DFT results

* (112̄0) CuFeOSe surface [P3m1, No. 156], 3.5 Å film: GGA-PBE (remark: not the ground state) work function 5.25 eV
* (110) intermetallic IrInBi surface [F4̄3m, No. 216], 11.4 Å film: PW91 work function 4.36 eV
* FeSe (iron monoselenide) [P4/nmm, No. 129], nanosheet, 3 layers: GGA-PBE (remark: doubtful) work function 4.33 eV; vs expt.: FeSe (P4/nmm): work function 5.05 eV (on the (001) face, by laser photoemission, on a cleaved crystal)
* hafnium zirconium nitride Hf₃ZrN₄ [C2/m, No. 12], (010) surface plane, 8.0 Å film: GGA-PBEsol work function 3.57 eV
* SbNbSe₄, Pb substituting for Sb in a sheet, under +3% of biaxial strain in its plane, 25% Pb: r²SCAN work function 5.68 eV
* CoNiGeSi, (001) film, about 9 Å thick (on the ordered crystal's own axes): GGA-PBEsol work function 4.54 eV
* (111) alpha-aluminium surface, 7.0 Å film: GGA-PBEsol work function 3.93 eV; vs expt.: work function 4.24 eV ((111) face, clean surface)
* Hf2PtCu, (110) film, about 9 Å thick, with Mn for the outermost Cu: GGA-PBEsol work function 3.66 eV
* Mo (molybdenum), (111)-oriented slab, about 8 Å thick, with Fe for the outermost Mo: AM05 work function 4.29 eV
* (001) intermetallic AuAl surface [Pnma, No. 62], 12.5 Å film: WC work function 4.20 eV
* niobium tantalum oxide NbTa₂O₆ [P3̄m1, No. 164], (101̄0) surface plane, 9.4 Å film: GGA-PBE work function 4.22 eV
* (110) B2 NiMn surface [Pm3̄m, No. 221], 10.1 Å film: GGA-PBEsol work function 4.71 eV
* Sr2CuO3 [Immm], (100) surface, 7.1 Å film: GGA-PBE work function 2.62 eV
* (010) intermetallic AgCuAl surface [Imm2, No. 44], 7.9 Å film: r²SCAN work function 4.06 eV
* Hf2Zr2N3 [R3m], (11-20) surface, 4.8 Å film: r²SCAN work function 3.33 eV
* (100) rutile vanadium(IV) oxide surface [P4₂/mnm, No. 136], 6.9 Å film: GGA-PBEsol (remark: doubtful) work function 5.59 eV; vs expt.: VO2 (P21/c): work function 4.81 eV
* (0001) ilmenite-type nickel titanium trioxide surface, 13.6 Å film: LDA work function 7.01 eV
* (100) intermetallic CaMnSn surface [P4/nmm, No. 129], 6.7 Å film: GGA-PBEsol (remark: not the ground state) work function 3.42 eV
* HfVO4 [Cmmm], (010) surface, 13.2 Å film: r²SCAN work function 5.34 eV
* NbN, (10-10) film, about 8 Å thick, with Hf for the outermost Nb: GGA-PBE work function 3.86 eV
* (001) intermetallic W₅Mo₂ surface [C2/m, No. 12], 10.5 Å film: optB88-vdW work function 3.56 eV
* (100) intermetallic MgZr₂TiBi₂ surface [Immm, No. 71], 6.3 Å film: LDA (remark: doubtful: the cell's symmetry or starting geometry may have kept it from a lower structure) work function 3.65 eV
* AlAs (aluminium arsenide), (112̄0)-oriented slab, about 9 Å thick, with Sb for the outermost As: GGA-PBEsol work function 4.91 eV
* hafnium tantalum silicide HfTa₂Si₆ [C222, No. 21], (001) surface plane, 19.9 Å film: r²SCAN work function 4.14 eV